Relaxed structures from a DFT study of Zn on Ba's site in BaTiO3 (R3m)

They can include metastable forms and reference structures, such as a clean host or a free molecule. Learned potentials proposed many of the starting structures, and made any amorphous part.

A periodic cell (Ba11O36Ti12Zn), relaxed in r2SCAN with forces of up to 0.14 eV/Å left:
60
Lattice="-5.6797 6.5584 -4.6628 2.8399 8.198 4.6628 5.6797 6.5584 -4.6628" pbc="T T T"
Ba 0.015 9.857 -6.98
O -2.854 9.791 -6.885
O 2.82 9.86 -6.943
O -1.444 12.304 -6.892
O 1.384 12.317 -6.862
O -0.018 14.776 -6.893
O 1.456 17.259 -6.886
Ti -0.015 13.121 -5.995
Ba -0.003 6.553 -4.654
O -2.978 6.546 -4.575
O 2.805 6.556 -4.598
O -1.436 8.999 -4.568
O 1.373 9.038 -4.556
O 4.243 9.056 -4.598
O -0.024 11.434 -4.56
Ba 2.838 11.474 -4.649
O -1.448 13.955 -4.551
O 1.463 13.982 -4.561
O 4.236 13.969 -4.565
Ba 0 16.39 -4.628
O 2.851 16.422 -4.57
Ti 0.023 9.827 -3.562
Ti 5.666 9.753 -3.609
Ti 2.868 14.738 -3.555
Ba 0.099 13.07 -2.384
Ba 0.032 3.244 -2.306
O -1.429 5.755 -2.269
Ba -2.865 8.173 -2.333
Ba 2.85 8.19 -2.339
Ba 5.721 13.105 -2.318
O 1.375 5.766 -2.236
O -0.009 8.174 -2.223
O -1.455 10.697 -2.231
O 1.445 10.665 -2.232
O 4.23 10.676 -2.228
O 2.857 13.105 -2.242
O 1.378 15.59 -2.227
O 4.28 15.604 -2.237
O -2.825 13.195 -2.127
O -1.467 15.536 -2.142
Ti 0.02 6.535 -1.223
Ti -2.842 11.411 -1.195
Ti 2.893 11.467 -1.222
Ti 5.74 16.315 -1.211
Ti 0.052 16.423 -1.195
Zn -2.022 14.289 -0.597
Ba 2.832 4.921 0.022
Ba 0.006 9.836 0.006
O 1.394 2.517 0.098
O -0.025 4.909 0.082
O 1.449 7.382 0.103
O 2.85 9.821 0.105
O 1.372 12.331 0.095
O 4.273 12.317 0.089
O 7.046 12.297 0.104
O -1.46 12.408 0.088
Ti 2.856 8.192 1.099
Ti 5.748 13.15 1.064
Ti 0.049 13.056 1.183
O 1.361 9.059 2.386

A periodic cell (Ba11O36Ti12Zn, charge +2), relaxed in r2SCAN with forces of up to 0.23 eV/Å left:
60
Lattice="-5.6797 6.5584 -4.6628 2.8399 8.198 4.6628 5.6797 6.5584 -4.6628" pbc="T T T"
Ba -0.006 9.837 -6.951
O 2.829 9.797 -6.932
O 1.411 12.27 -6.89
O 0.002 14.733 -6.903
O 1.471 17.268 -6.77
O -1.449 12.256 -6.749
Ti -0.009 13.099 -5.993
O -2.81 6.559 -4.566
O 1.455 8.919 -4.579
O -1.385 8.98 -4.58
O 4.3 9.032 -4.6
O -4.222 9.068 -4.566
Ba -2.854 11.457 -4.577
Ba 2.826 11.469 -4.639
O 1.479 13.966 -4.558
O 4.255 13.955 -4.583
Ba -0.017 16.354 -4.636
O 2.953 6.515 -4.539
O 0.043 11.363 -4.534
O -1.402 13.963 -4.541
O 2.833 16.453 -4.528
Ti 5.666 9.743 -3.604
Ti 0.037 9.765 -3.587
Ti 2.804 14.744 -3.526
Ti 2.676 4.856 -3.263
Ba -2.885 8.147 -2.313
Ba 2.88 8.173 -2.312
O -1.388 10.592 -2.257
Ba 0.036 13.085 -2.345
Ba 5.672 13.064 -2.331
O 0.051 18.013 -2.318
O -1.398 5.738 -2.214
O 1.41 5.704 -2.243
O 0.018 8.128 -2.234
O 1.468 10.627 -2.223
O 4.229 10.65 -2.23
O -2.804 13.077 -2.182
O 2.85 13.086 -2.238
O 1.362 15.566 -2.233
O 4.298 15.57 -2.231
O -1.499 15.506 -2.041
Ti -2.684 11.346 -1.269
Ti 2.85 11.431 -1.255
Ti 5.666 16.428 -1.269
Ti -0.112 6.568 -1.171
Ti -0.011 16.277 -1.093
Ba 0.039 9.804 0.02
O 6.915 13.735 0.001
Ba 2.823 14.692 0.022
O 0.002 4.879 0.104
O 1.464 7.373 0.088
O 2.86 9.81 0.12
O -1.49 12.345 0.085
O 1.342 12.314 0.108
O 4.383 12.31 0.107
Ti 2.845 8.16 1.021
Ti -0.083 13.105 1.074
Ba 2.81 11.427 2.352
O 1.433 8.977 2.487
Zn 2.796 8.08 3.801

A periodic cell (Ba11O36Ti12Zn, charge +4, atomic moments summing to 1.7 μB), relaxed in r2SCAN with forces of up to 0.28 eV/Å left:
60
Lattice="-5.6797 6.5584 -4.6628 2.8399 8.198 4.6628 5.6797 6.5584 -4.6628" pbc="T T T"
Ba 0.002 9.843 -6.989
O 1.432 12.244 -6.956
O 2.888 9.753 -6.915
O -1.421 12.286 -6.9
O 0.026 14.72 -6.852
Ti -0.02 13.106 -6.014
Ti -2.749 8.241 -5.856
O 2.399 19.76 -5.416
Ba -0.025 6.568 -4.661
O -4.315 8.816 -4.665
Ba 2.856 11.447 -4.678
Ba -2.836 11.457 -4.692
Ba 0.01 16.39 -4.662
O 1.541 18.967 -4.661
O 2.821 6.531 -4.579
O 4.405 8.848 -4.609
O -1.441 8.979 -4.623
O 1.432 9.004 -4.614
O 0.015 11.391 -4.584
O 1.481 13.909 -4.587
O 4.274 13.92 -4.608
O 2.852 16.353 -4.627
O -1.451 13.92 -4.489
Ti -2.959 4.995 -3.551
Ti 0.06 9.869 -3.57
Ti 2.714 5.096 -3.475
Ti 5.637 9.92 -3.474
Ti 2.78 14.625 -3.52
Ba -0.01 3.395 -2.372
Ba -2.882 8.125 -2.388
Ba 2.87 8.21 -2.364
O 4.316 10.613 -2.353
O -1.385 5.752 -2.258
O 1.437 5.75 -2.28
O -4.169 10.715 -2.288
O -1.425 10.68 -2.307
O 1.458 10.655 -2.289
Ba -0.009 13.111 -2.309
O 2.862 13.104 -2.3
Ba 5.642 13.126 -2.319
O 1.39 15.541 -2.307
O 4.324 15.577 -2.27
O 0.01 17.939 -2.281
O 0.013 8.163 -2.231
O -1.559 15.409 -2.134
Ti -0.104 6.618 -1.207
Ti 2.75 11.537 -1.18
Ti 5.606 16.399 -1.22
Ti -2.728 11.174 -1.137
Zn -0.008 0.912 -0.634
Ba 0.04 9.804 0.029
O 2.886 9.85 0.021
O -1.339 12.185 0.034
O 1.495 12.261 -0.011
O 4.357 12.297 0.047
O 0.041 4.829 0.063
O 0.037 14.648 0.065
O 1.485 7.365 0.184
Ti 2.855 8.334 0.995
O 1.533 8.932 2.495

A periodic cell (Ba11O36Ti12Zn, charge -2), relaxed in r2SCAN:
60
Lattice="-5.6797 6.5584 -4.6628 2.8399 8.198 4.6628 5.6797 6.5584 -4.6628" pbc="T T T"
Ba -0.002 9.854 -7.002
O -2.846 9.789 -6.886
O 2.84 9.806 -6.891
O -1.414 12.294 -6.883
O 1.424 12.294 -6.873
O 0.003 14.763 -6.872
O 1.457 17.227 -6.907
Ti -0.005 13.109 -5.941
Ba 0.003 6.567 -4.657
Ba 0.01 16.399 -4.661
O -2.792 6.518 -4.566
O 2.809 6.523 -4.574
O -1.398 9.026 -4.565
O 1.39 9.033 -4.566
O 4.26 9.073 -4.581
Ba -2.836 11.47 -4.649
O -0.001 11.456 -4.574
Ba 2.843 11.474 -4.644
O 1.449 13.952 -4.566
O 4.237 13.951 -4.571
O 2.84 16.375 -4.559
O 1.393 18.835 -4.594
Ti -0.01 9.836 -3.555
Ti 5.684 9.799 -3.573
Ti 2.834 14.752 -3.551
Ba -0.004 3.276 -2.318
Ba -2.861 8.191 -2.338
Ba 2.858 8.194 -2.348
O -2.836 13.085 -2.281
Ba -0.018 13.117 -2.319
Ba 5.696 13.121 -2.317
O -1.388 15.593 -2.326
O -1.389 5.748 -2.229
O 1.405 5.749 -2.25
O 0.001 8.174 -2.239
O -1.44 10.662 -2.246
O 1.44 10.675 -2.243
O 4.234 10.683 -2.241
O 2.839 13.103 -2.237
O 1.388 15.584 -2.233
O 4.285 15.589 -2.235
Ti 0.009 6.545 -1.222
Ti -2.849 11.515 -1.22
Ti 2.841 11.472 -1.209
Ti -0.056 16.371 -1.231
Ti 5.728 16.385 -1.237
Ba -0.006 9.834 0
O 1.414 2.514 0.081
O 0.006 4.908 0.1
O 1.44 7.386 0.072
O 4.236 7.389 0.072
O 2.841 9.816 0.066
O -1.375 12.281 0.078
O 1.41 12.301 0.089
O 4.285 12.304 0.09
Ti 2.855 8.194 1.105
Ti -0.026 13.135 1.09
Ti 5.71 13.146 1.081
O 1.38 9.044 2.356
Zn 2.851 8.189 4.537

A periodic cell (Ba11O36Ti12Zn, charge +1, atomic moments summing to 0.9 μB), relaxed in r2SCAN with forces of up to 0.17 eV/Å left:
60
Lattice="-5.6797 6.5584 -4.6628 2.8399 8.198 4.6628 5.6797 6.5584 -4.6628" pbc="T T T"
Ba -0.017 9.852 -6.969
O 1.429 17.158 -6.95
O -2.845 9.742 -6.883
O 2.893 9.783 -6.911
O -1.412 12.266 -6.884
O 1.44 12.254 -6.912
O 0.011 14.703 -6.85
Ti -0.051 13.128 -5.945
Ti -2.755 8.237 -5.824
Ti 2.734 8.249 -5.829
O -2.79 6.473 -4.556
O 2.827 6.495 -4.572
Ba -0.012 6.572 -4.635
O -4.323 8.834 -4.612
O 4.385 8.847 -4.607
O -1.44 8.985 -4.596
O 1.498 8.984 -4.624
O 0.012 11.403 -4.568
Ba 2.82 11.483 -4.628
O -1.415 13.918 -4.558
O 1.467 13.913 -4.568
O 4.285 13.908 -4.601
O 2.849 16.326 -4.565
O 1.431 18.789 -4.617
Ti 2.794 14.756 -3.569
Ti -3 4.997 -3.522
Ti 2.815 5.016 -3.532
Ti -0.058 9.932 -3.432
Ti 5.673 9.941 -3.406
Ba -0.001 3.412 -2.393
O 1.458 5.719 -2.277
Ba -2.872 8.192 -2.307
Ba 2.853 8.187 -2.32
O -1.368 10.601 -2.293
O 1.452 10.63 -2.264
O 4.292 10.594 -2.328
O -2.83 13.006 -2.271
Ba -0.028 13.131 -2.284
Ba 5.688 13.146 -2.274
O 1.395 15.541 -2.262
O 4.329 15.563 -2.256
O -1.378 5.747 -2.238
O 0.032 8.144 -2.248
O 2.872 13.061 -2.249
O -1.492 15.506 -2.114
Ti -0.074 6.6 -1.201
Ti -2.9 11.625 -1.093
Ti 2.754 11.553 -1.149
Zn 0.015 0.994 -0.661
Ba 2.821 4.924 0.028
Ba -0.023 9.842 0.039
Ba 5.663 9.84 0.045
O 1.459 12.257 0.02
O 0.022 4.835 0.077
O 1.442 7.393 0.116
O 2.861 9.785 0.111
O -1.4 12.249 0.068
O 4.303 12.281 0.065
Ti 2.831 8.184 1.085
O 1.546 8.951 2.532

A periodic cell (Ba11O36Ti12Zn, charge +3, atomic moments summing to 0.9 μB), relaxed in r2SCAN:
60
Lattice="-5.6797 6.5584 -4.6628 2.8399 8.198 4.6628 5.6797 6.5584 -4.6628" pbc="T T T"
Ba 0.007 9.821 -6.97
O 2.882 9.763 -6.921
O 1.434 12.248 -6.947
O -1.424 12.282 -6.897
O 0.032 14.715 -6.861
Ti -0.04 13.107 -5.989
Ti -2.834 8.242 -5.83
Ba -0.028 6.576 -4.661
O -4.261 8.874 -4.65
Ba 2.841 11.447 -4.678
Ba 0.001 16.381 -4.661
O 1.58 19.013 -4.658
O 2.823 6.535 -4.582
O 4.401 8.868 -4.614
O -1.422 8.977 -4.62
O 1.424 9.01 -4.605
O 0.012 11.396 -4.59
O 1.487 13.91 -4.59
O 4.284 13.912 -4.613
O 2.853 16.357 -4.623
O -1.438 13.917 -4.522
Ti 0.049 9.842 -3.595
Ti -2.967 4.993 -3.532
Ti 2.707 5.094 -3.47
Ti 5.612 9.882 -3.514
Ti 2.748 14.649 -3.484
Ba -0.009 3.37 -2.365
Ba -2.877 8.131 -2.374
Ba 2.857 8.209 -2.359
O 4.316 10.606 -2.354
O -1.383 5.749 -2.259
O 1.436 5.741 -2.289
O -4.159 10.747 -2.258
O -1.423 10.691 -2.298
O 1.464 10.66 -2.286
Ba -0.013 13.123 -2.316
O 2.87 13.095 -2.303
Ba 5.646 13.121 -2.334
O 1.412 15.524 -2.32
O 4.308 15.573 -2.267
O 0.024 17.933 -2.287
O 0.018 8.165 -2.232
O -1.546 15.43 -2.157
Ti 5.652 16.369 -1.257
Ti -0.114 6.625 -1.185
Ti 2.748 11.527 -1.191
Ti -2.732 11.187 -1.131
O -3.272 13.258 -0.764
Ba 2.829 4.89 -0.022
Ba 0.036 9.796 0.029
O 2.888 9.844 0.017
O -1.326 12.195 0.043
O 1.507 12.262 -0.01
O 4.375 12.295 0.044
O 0.032 4.831 0.053
O 0.045 14.653 0.066
O 1.499 7.351 0.172
Ti 2.867 8.337 1.006
O 1.476 8.963 2.439
Zn 2.816 8.993 4.081

A periodic cell (Ba11O36Ti12Zn, charge +2), relaxed in r2SCAN with forces of up to 0.19 eV/Å left:
60
Lattice="-5.6797 6.5584 -4.6628 2.8399 8.198 4.6628 5.6797 6.5584 -4.6628" pbc="T T T"
Ba 0.001 9.843 -6.996
O 2.885 9.786 -6.873
O -1.403 12.301 -6.893
O 1.44 12.262 -6.934
O 0.05 14.745 -6.843
Ti 0.025 13.089 -6.016
Ba -0.03 6.564 -4.665
Ba 2.865 11.446 -4.678
Ba -2.827 11.473 -4.683
Ba 0.002 16.394 -4.663
O -2.802 6.489 -4.591
O 2.84 6.519 -4.6
O 4.477 8.77 -4.627
O -4.192 9.022 -4.572
O -1.385 9 -4.609
O 1.445 9.014 -4.585
O 0.025 11.418 -4.593
O 1.485 13.922 -4.58
O 4.271 13.936 -4.59
O 2.838 16.372 -4.613
O 1.554 18.959 -4.65
O -1.45 13.948 -4.458
Ti 5.732 9.81 -3.565
Ti 0.036 9.857 -3.601
Ti 2.727 5.055 -3.507
Ti 2.803 14.652 -3.524
Ba 0.003 3.331 -2.352
Ba -2.84 8.13 -2.365
Ba 2.901 8.196 -2.369
O 1.45 5.741 -2.292
O 4.252 10.642 -2.311
O -4.172 10.722 -2.25
O -1.437 10.733 -2.296
O 1.456 10.675 -2.276
Ba -0.006 13.129 -2.308
O 2.851 13.118 -2.289
Ba 5.658 13.089 -2.327
O 1.346 15.554 -2.285
O 4.26 15.596 -2.265
O 0.015 17.95 -2.282
O -1.341 5.76 -2.229
O 0.034 8.171 -2.221
Ti 5.62 16.387 -1.272
Ti -0.053 6.607 -1.206
Ti 2.806 11.497 -1.244
Ti 0 16.411 -1.188
Ti -2.756 11.256 -1.107
Ba 0.036 9.813 0.009
O 2.877 9.846 0.021
O 1.481 12.287 0.04
O 0.016 4.82 0.07
O -1.283 12.159 0.092
O 4.343 12.304 0.063
O 1.496 7.335 0.154
Ti 2.842 8.34 1.005
Ti -0.073 13.131 1.053
O 1.392 8.992 2.364
O 4.057 8.905 2.604
O 2.308 6.69 3.708
Zn 2.599 8.726 4.04

A periodic cell (Ba11O36Ti12Zn, charge +2), relaxed in r2SCAN with forces of up to 0.22 eV/Å left:
60
Lattice="-5.6797 6.5584 -4.6628 2.8399 8.198 4.6628 5.6797 6.5584 -4.6628" pbc="T T T"
O 2.789 9.842 -6.99
O -2.833 9.755 -6.918
Ba 0.044 9.847 -6.921
O -1.419 12.273 -6.904
O -0.001 14.728 -6.908
O 1.439 17.162 -6.942
O 1.439 12.291 -6.837
Ti 0.004 13.109 -5.994
Ti -2.726 8.263 -5.857
Ba 0.006 6.577 -4.656
Ba -2.82 11.461 -4.686
O 2.802 6.571 -4.569
O -4.394 8.786 -4.621
O -1.515 8.951 -4.593
O 1.359 9.028 -4.56
O 4.205 9.055 -4.603
Ba 2.851 11.495 -4.599
O 4.294 13.919 -4.602
O -1.416 13.961 -4.596
Ba 0.015 16.38 -4.645
O 1.568 18.974 -4.639
O -0.026 11.419 -4.543
O 1.499 13.989 -4.55
O 2.891 16.43 -4.545
O 2.966 19.51 -4.543
Ti 5.637 9.744 -3.62
Ti 2.855 14.817 -3.556
Ti 2.768 5.083 -3.456
Ti 0.126 9.889 -3.49
Ti -2.631 4.947 -3.31
O -1.38 5.719 -2.274
O 1.453 5.72 -2.295
Ba -2.842 8.184 -2.314
Ba 2.883 8.219 -2.299
O 1.433 10.636 -2.257
Ba 0.082 13.118 -2.335
Ba 5.7 13.115 -2.31
O -0.004 8.138 -2.239
O -1.396 10.692 -2.165
O 4.239 10.651 -2.235
O 2.871 13.061 -2.208
O -1.498 15.443 -2.186
O 1.404 15.56 -2.24
O 4.297 15.568 -2.239
Ti -2.882 11.453 -1.391
Ti 2.928 11.48 -1.192
Ti 5.745 16.308 -1.198
Ti 0.053 6.68 -1.086
Zn -2.155 14.899 -0.322
O 1.403 7.367 0.019
O 0.038 4.816 0.075
Ba 0.059 9.838 0.054
O 2.858 9.803 0.11
O 1.35 12.296 0.1
O 4.381 12.293 0.072
O -0.227 14.539 0.093
Ti 2.956 8.169 1.145
O 2.824 6.454 2.211
O 1.396 9.011 2.448
Ba 2.904 11.418 2.351

A periodic cell (Ba11O36Ti12Zn), relaxed in r2SCAN with forces of up to 0.22 eV/Å left:
60
Lattice="-5.6797 6.5584 -4.6628 2.8399 8.198 4.6628 5.6797 6.5584 -4.6628" pbc="T T T"
O 0.062 14.665 -7.054
O -2.765 9.853 -6.95
Ba 0.006 9.859 -6.958
O -1.278 12.329 -7.017
O 2.906 9.808 -6.905
O 1.543 12.257 -6.944
Ti -2.98 8.169 -5.763
Ti 2.785 8.267 -5.799
Ti -0.02 13.117 -5.731
O -1.306 13.901 -4.664
O 3.063 6.545 -4.582
O -2.753 6.553 -4.605
Ba 0.019 6.582 -4.619
O 4.383 8.927 -4.599
O -4.147 9.029 -4.65
O -1.33 9.035 -4.586
O 1.522 8.989 -4.607
O 0.056 11.474 -4.633
Ba 2.846 11.481 -4.6
O 1.484 13.941 -4.621
O 2.909 16.341 -4.582
O 1.492 18.784 -4.648
Zn 4.916 7.048 -3.948
Ti -2.966 5.004 -3.494
Ti -0.091 9.851 -3.455
Ti 2.783 14.83 -3.465
Ti 2.774 4.893 -3.422
Ti 5.688 9.933 -3.42
Ba -0.003 3.271 -2.262
O 1.525 5.736 -2.312
O -1.328 5.757 -2.26
Ba -2.862 8.211 -2.287
O 0.052 8.195 -2.261
O -4.209 10.631 -2.291
O -1.332 10.641 -2.317
O 4.355 10.62 -2.311
O -2.786 13.073 -2.288
Ba -0.013 13.146 -2.275
O 2.902 13.079 -2.257
O 1.508 15.543 -2.311
O -1.332 15.588 -2.288
Ba 2.783 8.256 -2.194
O 1.496 10.678 -2.244
Ba 5.703 13.157 -2.246
O 4.34 15.565 -2.23
Ti -0.082 6.591 -1.129
Ti -2.878 11.637 -1.105
Ti 2.755 11.552 -1.129
Ba 2.839 4.952 0.04
O -1.328 7.34 0.036
Ba 5.673 9.854 0.043
O 1.497 12.285 0.039
O 0.047 4.885 0.054
O 1.5 7.393 0.089
O 2.903 9.816 0.083
Ba -0.018 9.865 0.06
O -1.354 12.28 0.055
O 4.344 12.337 0.072
Ti 2.75 8.273 1.255
O 1.483 9.011 2.336

A periodic cell (Ba11O36Ti12Zn, charge +2), relaxed in r2SCAN with forces of up to 0.21 eV/Å left:
60
Lattice="-5.6797 6.5584 -4.6628 2.8399 8.198 4.6628 5.6797 6.5584 -4.6628" pbc="T T T"
Ba -0.012 9.845 -6.976
O 2.894 9.796 -6.874
O -1.403 12.306 -6.889
O 1.441 12.261 -6.943
O 0.061 14.73 -6.837
Ti -0.013 13.115 -5.979
Ti -2.907 8.255 -5.758
Ba 2.846 11.47 -4.656
O -2.79 6.486 -4.601
O 2.852 6.515 -4.617
Ba -0.028 6.577 -4.637
O 4.51 8.756 -4.63
O -4.139 8.992 -4.604
O -1.381 8.989 -4.614
O 1.454 9.018 -4.593
O 0.023 11.416 -4.589
O 1.491 13.909 -4.586
Ba -0.003 16.397 -4.648
O 2.849 16.37 -4.621
O 1.568 18.956 -4.648
O -1.431 13.939 -4.487
Ti 0.051 9.857 -3.585
Ti 2.727 5.051 -3.51
Ti 5.655 9.869 -3.505
Ti 2.716 14.7 -3.451
Ba 2.881 8.195 -2.378
O 4.326 10.58 -2.384
Ba 0.003 3.339 -2.327
O 1.473 5.723 -2.323
O -1.358 5.75 -2.256
Ba -2.848 8.152 -2.331
O -4.173 10.719 -2.255
O -1.436 10.744 -2.298
O 1.463 10.671 -2.279
Ba -0.032 13.134 -2.289
O 2.871 13.1 -2.293
Ba 5.648 13.104 -2.332
O 1.431 15.503 -2.338
O 4.274 15.595 -2.271
O 0.033 17.92 -2.296
O 0.04 8.179 -2.241
Ti 5.62 16.394 -1.274
Ti -0.1 6.621 -1.177
Ti 2.747 11.549 -1.175
Ti -2.758 11.254 -1.108
O 0.037 4.817 0.043
Ba 2.84 4.911 -0.026
O -1.354 7.346 0.03
Ba 0.015 9.807 0.014
O 2.894 9.842 0.001
O 1.512 12.265 0.007
O 4.342 12.285 0.035
O 1.517 7.334 0.142
O -1.276 12.167 0.103
Ti 2.849 8.344 0.997
Ti -0.14 13.174 1.118
O 1.395 8.999 2.342
O 4.051 8.881 2.581
O 2.313 6.686 3.693
Zn 2.585 8.719 4.023

A periodic cell (Ba25O78Ti26Zn), relaxed in r2SCAN with forces of up to 0.13 eV/Å left:
130
Lattice="-2.8399 11.4772 -4.6628 -8.5196 -1.6396 -9.3255 -5.6797 6.5584 9.3255" pbc="T T T"
O -9.91 4.12 -11.565
O -9.953 9.021 -11.523
Ti -11.362 9.834 -10.655
Ba -8.527 8.197 -9.304
O -8.521 3.263 -9.244
O -9.957 5.748 -9.232
O -11.365 8.157 -9.225
O -12.805 10.665 -9.236
O -9.9 10.684 -9.227
O -7.108 10.664 -9.233
O -14.191 13.078 -9.231
Ti -8.523 1.551 -8.275
Ti -11.352 6.557 -8.244
Ti -8.499 11.472 -8.247
Ba -8.52 4.902 -6.996
Ba -11.342 9.826 -7.011
Ba -5.65 9.844 -6.972
O -8.522 0.003 -6.9
O -9.971 2.467 -6.898
O -7.062 2.48 -6.89
O -11.359 4.886 -6.888
O -5.669 4.899 -6.896
O -12.799 7.388 -6.888
O -9.905 7.386 -6.886
O -7.109 7.384 -6.893
O -8.509 9.806 -6.897
O -12.738 12.299 -6.892
O -9.948 12.304 -6.891
Ti -11.347 3.264 -5.92
Ti -5.678 3.267 -5.918
Ti -8.492 8.2 -5.903
Ti -11.321 13.098 -5.908
Ba -8.501 1.627 -4.666
Ba -11.34 6.544 -4.657
Ba -5.674 6.56 -4.651
Ba -14.19 11.471 -4.658
Ba -8.496 11.468 -4.659
O -5.663 1.619 -4.565
O -9.894 4.106 -4.565
O -7.106 4.11 -4.56
O -4.216 4.123 -4.566
O -8.508 6.527 -4.553
O -12.749 9.031 -4.566
O -9.96 9.028 -4.561
O -7.067 9.035 -4.565
O -4.295 8.999 -4.565
O -11.356 11.452 -4.565
O -5.697 11.465 -4.592
O -9.928 13.939 -4.559
O -15.653 14.043 -4.565
O -12.836 13.967 -4.556
Ti -8.488 4.913 -3.578
Ti -2.83 4.877 -3.554
Ti -11.348 9.838 -3.585
Ti -5.604 9.872 -3.61
Ti -14.172 14.719 -3.494
Ba -11.266 3.221 -2.381
Ba -5.66 13.102 -2.354
Ba -5.65 3.265 -2.317
Ba -14.186 8.169 -2.313
Ba -8.49 8.207 -2.335
Ba -2.841 8.212 -2.332
O -14.214 13.109 -2.262
Ba -11.352 13.107 -2.321
O -12.781 15.595 -2.26
O -4.223 0.834 -2.238
O -8.504 3.244 -2.226
O -2.826 3.271 -2.249
O -9.983 5.739 -2.217
O -7.078 5.744 -2.23
O -4.277 5.749 -2.235
O -11.369 8.143 -2.24
O -5.676 8.156 -2.218
O -12.804 10.675 -2.237
O -9.92 10.662 -2.228
O -7.129 10.682 -2.224
O -4.263 10.656 -2.229
O -8.525 13.094 -2.222
O -12.816 5.7 -2.127
Ti -8.51 11.476 -1.251
Ti -2.767 1.585 -1.238
Ti -11.319 6.582 -1.205
Ti -5.668 6.556 -1.247
Ti -14.204 11.43 -1.225
Zn -13.406 4.461 -0.598
Ba -8.51 4.906 0.007
Ba -2.836 4.911 0.003
Ba -11.362 9.841 0.007
Ba -5.673 9.826 -0.002
Ba -8.509 14.748 0.015
O -4.295 2.479 0.112
O -1.417 2.496 0.068
O -11.488 4.893 0.094
O -5.689 4.888 0.106
O -12.785 7.428 0.09
O -9.933 7.361 0.095
O -7.133 7.383 0.109
O -4.237 7.381 0.106
O -8.524 9.795 0.105
O -12.756 12.315 0.091
O -9.964 12.313 0.108
O -7.077 12.302 0.109
O -11.367 14.73 0.093
Ti -5.668 3.269 1.086
Ti -8.509 8.197 1.097
Ti -11.365 13.112 1.082
Ti -5.66 13.094 1.071
Ba -11.381 6.546 2.325
Ba -5.671 6.548 2.339
Ba -8.515 11.472 2.339
O -7.139 4.109 2.442
O -4.245 4.11 2.438
O -8.521 6.524 2.437
O -9.954 9.025 2.424
O -7.072 9.023 2.433
O -5.675 11.447 2.429
O -9.896 13.981 2.424
O -7.123 13.976 2.444
O -8.501 16.46 2.552
Ti -8.512 4.918 3.43
Ti -5.666 9.835 3.419
Ti -8.519 14.698 3.469
Ba -8.516 8.194 4.671
O -7.063 5.733 4.772
O -4.275 5.743 4.795
O -5.656 8.164 4.774
O -7.112 10.674 4.76
O -8.5 13.119 4.754
Ti -5.672 6.555 5.758
O -7.127 7.402 7.051

A periodic cell (Ba25O78Ti26Zn, charge +2), relaxed in r2SCAN with forces of up to 0.10 eV/Å left:
130
Lattice="-2.8399 11.4772 -4.6628 -8.5196 -1.6396 -9.3255 -5.6797 6.5584 9.3255" pbc="T T T"
O -9.939 4.111 -11.546
O -9.966 9 -11.528
Ti -11.376 9.836 -10.628
Ba -8.541 8.194 -9.31
O -8.531 3.234 -9.214
O -9.971 5.738 -9.208
O -11.353 8.147 -9.176
O -12.787 10.678 -9.205
O -9.905 10.675 -9.208
O -7.119 10.669 -9.215
O -14.208 13.083 -9.215
Ti -8.537 1.549 -8.26
Ti -11.369 6.549 -8.221
Ti -8.53 11.47 -8.238
Ba -8.535 4.88 -6.985
Ba -11.355 9.831 -6.983
Ba -5.711 9.838 -6.99
O -8.541 -0.012 -6.879
O -9.985 2.46 -6.88
O -7.07 2.471 -6.867
O -11.371 4.88 -6.872
O -5.673 4.892 -6.885
O -12.812 7.383 -6.865
O -9.91 7.378 -6.854
O -7.115 7.367 -6.883
O -8.515 9.793 -6.86
O -12.763 12.305 -6.88
O -9.972 12.307 -6.871
Ti -11.357 3.261 -5.909
Ti -5.696 3.256 -5.906
Ti -8.542 8.175 -5.889
Ti -11.38 13.102 -5.903
O -4.447 10.491 -4.653
Ba -8.517 1.635 -4.649
O -9.919 4.109 -4.552
Ba -5.72 6.508 -4.628
Ba -11.36 6.552 -4.634
O -12.755 9.03 -4.55
Ba -14.171 11.472 -4.618
Ba -8.557 11.459 -4.644
O -15.719 13.977 -4.568
O -5.674 1.619 -4.542
O -7.128 4.12 -4.543
O -4.227 4.143 -4.542
O -8.521 6.537 -4.53
O -9.946 9.026 -4.527
O -6.958 9.034 -4.53
O -11.357 11.447 -4.542
O -5.579 11.444 -4.523
O -12.875 13.95 -4.549
O -9.911 13.951 -4.539
Ti -8.539 4.901 -3.565
Ti -2.846 4.938 -3.565
Ti -11.376 9.827 -3.558
Ti -14.302 14.793 -3.587
Ti -5.847 9.808 -3.243
Ba -11.345 3.288 -2.319
Ba -5.7 3.255 -2.319
Ba -14.196 8.197 -2.303
Ba -8.583 8.155 -2.276
O -5.618 8.204 -2.29
Ba -2.82 8.21 -2.257
Ba -11.424 13.129 -2.323
Ba -5.663 13.127 -2.296
O -4.217 0.842 -2.199
O -8.523 3.253 -2.213
O -2.841 3.273 -2.246
O -10.026 5.734 -2.21
O -7.081 5.767 -2.199
O -4.296 5.756 -2.208
O -11.399 8.128 -2.216
O -12.808 10.661 -2.222
O -9.925 10.671 -2.191
O -7.128 10.651 -2.234
O -14.233 13.065 -2.212
O -8.534 13.086 -2.224
O -12.772 15.593 -2.213
O -12.878 5.677 -2.054
O -4.304 10.64 -2.077
Ti -2.846 1.714 -1.25
Ti -11.383 6.548 -1.16
Ti -5.68 6.455 -1.164
Ti -14.225 11.451 -1.23
Ti -8.641 11.53 -1.137
Ba -8.552 4.891 0.025
Ba -2.826 4.917 0.04
Ba -11.403 9.823 0.031
Ba -8.534 14.765 0.005
O -4.263 2.414 0.123
O -1.415 2.475 0.081
O -11.372 4.896 0.124
O -5.673 4.893 0.084
O -12.795 7.396 0.116
O -9.942 7.374 0.11
O -7.131 7.395 0.103
O -4.253 7.384 0.114
O -8.536 9.802 0.116
Ba -5.692 9.821 0.1
O -12.744 12.313 0.124
O -9.932 12.305 0.109
O -7.075 12.294 0.097
O -11.356 14.712 0.124
Ti -5.696 3.239 1.132
Ti -8.539 8.187 1.108
Ti -11.425 13.13 1.135
Ti -5.649 13.092 1.064
Ba -11.4 6.54 2.345
Ba -5.689 6.548 2.341
O -7.127 4.101 2.429
O -4.256 4.103 2.437
O -8.529 6.528 2.43
O -9.962 9.019 2.442
Ba -8.537 11.442 2.355
O -5.683 11.445 2.447
O -7.098 13.915 2.412
O -7.084 9.027 2.461
O -9.92 14.005 2.531
O -8.519 16.377 2.484
Ti -8.556 4.917 3.412
Ti -5.677 9.84 3.431
Ti -8.386 14.67 3.389
Ba -8.539 8.2 4.668
O -7.087 5.755 4.762
O -4.29 5.762 4.785
O -5.686 8.183 4.795
O -7.142 10.72 4.776
O -8.566 13.2 4.79
Ti -5.699 6.551 5.696
O -7.099 7.37 7.166
Zn -5.718 6.483 8.478
